Computed values

According to r2SCAN, Li$_{2}$YO$_{6}$I (R-3) has a low-frequency dielectric constant of 12.9.
In experiments on unstrained GeO2 (P42/mnm), the static permittivity is 14.5 (single crystal, in the basal plane, infrared reflectance). According to SOGGA, rutile GeO$_{2}$ (shear strain of +1.8% between the [001] and [100] directions) has a low-frequency dielectric constant of 13.9.
According to r2SCAN, Al5As2P3 (R3m) (+1.5% biaxial strain in the (0001) plane, other dimensions held) has a low-frequency dielectric constant of 10.0.
According to PBEsol, Mg3Zn2S2SeTe2 (Cm) (remark: doubtful) has a low-frequency dielectric constant of 9.1.
According to r2SCAN, LiMgBO3 (P-1) (on the lattice of LiCdBO3) has a low-frequency dielectric constant of 8.9.
At the PBEsol level, lanthanum sulfide (LaS$_{2}$) (C2/m) (at the lattice parameters of LaSe$_{2}$) shows a low-frequency dielectric constant of 23.4.
According to PBEsol, Mg$_{3}$Te$_{2}$S (Cc) (at p = 0.5 GPa) has a low-frequency dielectric constant of 7.8.
At the r2SCAN level, gold gallium telluride (AuGaTe$_{2}$) (P1) (remark: doubtful: it relaxed to a cell whose proportions differ from the given one's by over 8%) shows a low-frequency dielectric constant of 12.4.
According to PBEsol, tantalum niobium cobalt germanide (Ta$_{3}$NbCo$_{4}$Ge$_{4}$) (P-43m) has a low-frequency dielectric constant of 30.1.
At the r2SCAN level, Be$_{2}$Zn$_{2}$TeSe$_{3}$ (Pm) (biaxially strained by +2% in the (100) plane, cell otherwise fixed) shows a low-frequency dielectric constant of 9.3.
According to PBEsol, Mg2HfO4 (C2/m) (-1.5% biaxial strain in the (100) plane) has a low-frequency dielectric constant of 13.0.
At the r2SCAN level, lutetium titanium oxide (Lu$_{2}$Ti$_{2}$O$_{7}$) (C2/m) shows a low-frequency dielectric constant of 13.5.
According to r2SCAN, cesium lithium gold fluoride (Cs$_{2}$LiAuF$_{6}$) (I4/mmm) (shear strain of +4.5% between the [110] and [001] directions) has a low-frequency dielectric constant of 11.5.
At the r2SCAN+D3(BJ)-ATM level, trigonal H$_{6}$InLiRu (P312) shows a low-frequency dielectric constant of 18.8.
At the r2SCAN+D3(BJ) level, cadmium titanium oxide (Cd$_{6}$TiO$_{8}$) (Fm-3m) (remark: doubtful) shows a low-frequency dielectric constant of 18.5.
At the PBEsol level, AgAlGeS4 (I-4) shows a low-frequency dielectric constant of 8.7.